1. TiNi4Cu (F-43m): GGA-PBEsol arithmetic mean of the Voigt and Reuss shear moduli 103.3 GPa, Young's modulus (Voigt–Reuss–Hill average) 265.6 GPa, elastic modulus C11 318.6 GPa, elastic modulus C12 150.8 GPa, elastic modulus C44 118.7 GPa, ν_VRH 0.286
2. monoclinic calcium magnesium nitride (Ca₂MgN₂) (C2/m, #12): HSE06 (remark: without LO-TO splitting) highest optical phonon frequency at Γ 576 cm-1
3. Cu2GaBS4 (I-4): DD-r²SCANH calculated electronic band gap 3.14 eV
4. hexagonal C₂Mg₄SbSn (P-6m2, #187): r²SCAN volumetric mass density 4.157 g/cc, nearest-neighbor distance averaged over all atoms 2.481 Å, lattice parameter along the a axis 3.293 Å, c lattice constant 15.38 Å, mean bond length between the Mg site and its 3 nearest neighbours 2.224 Å
5. tetragonal yttrium titanium niobium germanide (Y₂TiNbGe₂) (P-4m2, #115): GGA-PBEsol (remark: doubtful: two programs disagree under PBEsol) density of states N(E) averaged over approximately E_F ± 0.2 eV 0.812 states/eV per atom
6. orthorhombic calcium magnesium selenide (Ca₂MgSe₃) (Immm, #71): r²SCAN relative permittivity ε_r (electronic contribution, averaged over directions) 5.347, n_avg (long-wavelength limit, mean over directions) 2.312
7. cubic BrCsO₄ (F-43m, #216), at the lattice parameters of CsO₄Cl: GGA-PBEsol calculated electronic band gap 3.00 eV
8. Hf2TlN (P63/mmc): r²SCAN volumetric mass density 14.08 g/cc, nearest-neighbor distance averaged over all atoms 2.460 Å, lattice parameter along the a axis 3.259 Å, c lattice constant 14.75 Å, mean bond length between the Tl site and its 12 nearest neighbours 3.176 Å
9. Ag2AuTlTiO4 (P-42m): LDA (remark: doubtful: it includes the strain energy of another functional's geometry) enthalpy of formation -0.88 eV per atom
10. paramontroseite VO2 (Pnma): HISS magnetic moment per atom 0.33 μ_B/atom
11. L12 TaCo3 (Pm-3m), +0.8% biaxial strain in the (111) plane: GGA-PBEsol average volume per atom 11.7 Å³/atom [lab value: unstrained TaCo3 (Pm-3m): volume = 12.36 Å³/atom (diffraction)]
12. CdHgZnTe3 (Pmm2): r²SCAN volumetric mass density 6.397 g/cc, nearest-neighbor distance averaged over all atoms 2.714 Å, lattice parameter along the a axis 4.523 Å, unit cell dimension b 13.60 Å, c lattice constant 6.425 Å, mean bond length between the Te site and its 4 nearest neighbours 2.778 Å
13. Ba2CoAgC (P4/mmm), at 1.5 GPa: MACE-MPA-0 (machine-learned potential) lowest zone-center optical phonon frequency (negative if imaginary) 17.59 cm-1
14. monoclinic HgI₃PZn₂ (Pm, #6): r²SCAN m_e* 0.21 m₀
15. L21 GaNi₂Zr: HSE06 enthalpy of formation -0.58 eV per atom
16. rhombohedral scandium indium yttrium nitride (Sc₃InYN₅) (R3m, #160): GGA-PBEsol lowest zone-center optical phonon frequency (negative if imaginary) 89.76 cm-1
17. Al2B3N4As (Imm2): PET-OMAD-S (machine-learned potential) average volume per atom 9.0 Å³/atom
18. tetragonal Sr-Zn-Ga compound SrZn₃Ga (I4mm, #107): MACE-MPA-0 (machine-learned potential) arithmetic mean of the Voigt and Reuss shear moduli 22.56 GPa, Young's modulus (Voigt–Reuss–Hill average) 58.34 GPa, elastic modulus C11 82.45 GPa, elastic modulus C12 18.32 GPa, elastic modulus C13 39.48 GPa, elastic modulus C33 62.97 GPa
19. tetragonal La-Pd-Hg-Ga compound LaPdHgGa₂ (I-4m2, #119): GGA-PBEsol enthalpy of formation -0.63 eV per atom
20. cubic Zr-Pt-In compound ZrPt₂In (Fm-3m, #225): GGA-PBEsol lowest zone-center optical phonon frequency (negative if imaginary) 44.44 cm-1
21. SrAgO2 (P4/mmm): PET-OMAD-S (machine-learned potential) (remark: without LO-TO splitting) highest optical phonon frequency at Γ 563 cm-1
22. IrGe2 (P6/mmm): HISS+SOC calculated electronic band gap 0.00 eV
23. rhombohedral Al₂AsP (R-3m, #166), biaxially strained by +0.8% in the (0001) plane: r²SCAN (remark: without LO-TO splitting) highest optical phonon frequency at Γ 355 cm-1
24. MgPb4S5 (Immm): PET-OMAD-S (machine-learned potential) average volume per atom 24.1 Å³/atom